Calculations on Co2Cu2Al3 (space group C2/m) with DFT (r2SCAN) yield an electronic density of states near the Fermi level (within about 0.2 eV) of 0.545 states/eV per atom.

Calculations on Pd2USi2 (space group I4/mmm) with DFT (LDA) yield an electronic density of states near the Fermi level (within about 0.4 eV) of 1.527 states/eV per atom and a maximum atom-resolved spin moment of 1.755 μB. Measurements on it find an ordered moment of 1.96 μB (powder, for U, 4.2 K, neutron diffraction).

With DFT (r2SCAN), we obtain for a sheet of CdBr2 (+2% uniaxial strain in its plane, at right angles to a shortest lattice vector, other dimensions held) an electron affinity χ of 3.78 eV.

With vdW-DF3-opt1, we obtain for C3H9ClSi (space group P21/m) (at 1.5 GPa) a computed electronic band gap of 6.00 eV.